1. TiO2 (#224): DFT-r2SCAN ε_∞ (r2SCAN) 5.21; vs lab value: TiO2 (rutile, P42/mnm): electronic permittivity 7.3 (square of refractive index)
2. V(AsO3)(O2) (#9): DFT-r2SCAN ε_∞ (r2SCAN) 3.70
3. Mg2Ge2O4(O2) (#5): DFT-r2SCAN ε_∞ (r2SCAN) 3.37
4. ordered LiIn0.5Ga0.5Se2 (#82): DFT-r2SCAN ε_∞ (r2SCAN) 5.36
5. Lu2Zr2O7 (#38): DFT-r2SCAN ε_∞ (r2SCAN) 4.54
6. ZnAl2S4 (#4): DFT-r2SCAN ε_∞ (r2SCAN) 3.97
7. Na8CdIn6TiS16 (#10): DFT-r2SCAN ε_∞ (r2SCAN) 5.96
8. Ag6O(SeO4)2 (#225): DFT-r2SCAN ε_∞ (r2SCAN) 7.11
9. HP-clinoenstatite MgSiO3: DFT-r2SCAN ε_∞ (r2SCAN) 2.78; vs lab value: MgSiO3 (Pbca): electronic permittivity 2.69 (along b, 60 K, polarised infrared reflectance)
10. CaC2 (P2): DFT-r2SCAN ε_∞ (r2SCAN) 6.30
11. Ac2NI3 (Pbcn): DFT-r2SCAN ε_∞ (r2SCAN) 5.02
12. Ba3SbAs (#62): DFT-r2SCAN ε_∞ (r2SCAN) 7.49
13. CuMgCdInSe4 (Pc): DFT-r2SCAN ε_∞ (r2SCAN) 6.95
14. K7P3 (P63/mmc): DFT-r2SCAN ε_∞ (r2SCAN) 6.02
15. Lu2MgTaO5N (#4): DFT-r2SCAN ε_∞ (r2SCAN) 4.60
16. KClO3 (#215): DFT-r2SCAN ε_∞ (r2SCAN) 1.90
17. NaCaBiO4 (#91): DFT-r2SCAN ε_∞ (r2SCAN) 3.43
18. BiNbO4 (#9): DFT-r2SCAN ε_∞ (r2SCAN) 4.31
19. beta-TeO3: DFT-r2SCAN ε_∞ (r2SCAN) 4.54
20. SrO2 (P1): DFT-r2SCAN ε_∞ (r2SCAN) 3.30
21. betaII-Li3VO4: DFT-r2SCAN ε_∞ (r2SCAN) 3.07
22. BaCl2 (R-3m): DFT-r2SCAN ε_∞ (r2SCAN) 2.36
23. monoclinic GaTe: DFT-r2SCAN ε_∞ (r2SCAN) 7.82; vs lab value: electronic permittivity 6.2
24. Sr2Sc2B4O11 (P-1): DFT-r2SCAN ε_∞ (r2SCAN) 3.33
25. anti-Ruddlesden–Popper Ca4As2O (#139): DFT-r2SCAN ε_∞ (r2SCAN) 6.93
26. zircon-type YAsO4 (#141): DFT-r2SCAN ε_∞ (r2SCAN) 3.34
27. Al3VO7 (C2): DFT-r2SCAN ε_∞ (r2SCAN) 3.65
28. SrO (Pa-3): DFT-r2SCAN ε_∞ (r2SCAN) 3.42; vs lab value: SrO (Fm-3m): electronic permittivity 3.31 (square of refractive index, labelled sodium D line)
29. MgSe (#93): DFT-r2SCAN ε_∞ (r2SCAN) 4.10; vs lab value: MgSe (rock salt, Fm-3m): electronic permittivity 5.9
30. CaPbO3 (R3c): DFT-r2SCAN ε_∞ (r2SCAN) 5.42
31. Ag4O(SeO4) (I-4): DFT-r2SCAN ε_∞ (r2SCAN) 5.20
32. BaScInTe4 (#82): DFT-r2SCAN ε_∞ (r2SCAN) 7.27